Computed values

Q: What does GGA-PBEsol give for WHfO4 (space group P213)?
A: The V/N is 10.1 Å^3/atom.

Q: What does r2SCAN+D4 give for C16H28CuN2O2 (space group C2/c) (-1.5% biaxial strain in the (100) plane)?
A: The V/N is 8.6 Å^3/atom.
In the lab, unstrained C16H28CuN2O2 (C2/c) shows a volume of 9.14 Å³/atom (173 K, diffraction).

Task: estimate the r²SCAN result for germanium antimonide (GeSb) (space group Pmna, No. 53).
Answer: V/N 24.2 Å^3/atom

Task: estimate the GGA-PBEsol result for Cu2AgCl4 (space group P-42m, No. 111) (at p = 2 GPa).
Answer: V/N 21.0 Å^3/atom

Q: What does PET-OMat-S (machine-learned potential) give for Pd4FeMn3 (space group P2/m, No. 10)?
A: The V/N is 14.8 Å^3/atom.

Q: What does rev-vdW-DF2 give for As2SO2 (space group C2, No. 5)?
A: The V/N is 19.1 Å^3/atom.

Task: estimate the GGA-PBEsol result for MgLaPtIn3 (space group Pmma).
Answer: V/N 22.6 Å^3/atom

Q: What does r²SCAN give for Cu2SrGeS4 (space group P3_221, No. 154) (+3% axial strain in the [11-20] direction)?
A: The V/N is 21.0 Å^3/atom.
In the lab, unstrained Cu2SrGeS4 (P32) shows a volume of 20.81 Å³/atom (diffraction).

Task: estimate the PET-OMAD-S (machine-learned potential) result for Hg5SSeTe3 (space group R3m, No. 160) (biaxial ε_∥ = +0.8%, (0001) plane).
Answer: V/N 31.8 Å^3/atom

Q: What does r²SCAN give for IrY3 (space group Cmcm, No. 63) (at p = 4 GPa)?
A: The V/N is 25.6 Å^3/atom.

Task: estimate the SevenNet-l3i5 (machine-learned potential) result for Al5Ti4Pt (space group P4/m, No. 83) (-1.2% axial strain in the [001] direction) (remark: doubtful: it relaxed to a cell whose proportions differ from the given one's by over 8%).
Answer: V/N 15.8 Å^3/atom

Task: estimate the GGA-PBEsol result for magnesium oxide (MgO) (space group Fm-3m, No. 225).
Answer: V/N 9.4 Å^3/atom
In experiments on it, the volume is 9.34 Å³/atom (diffraction).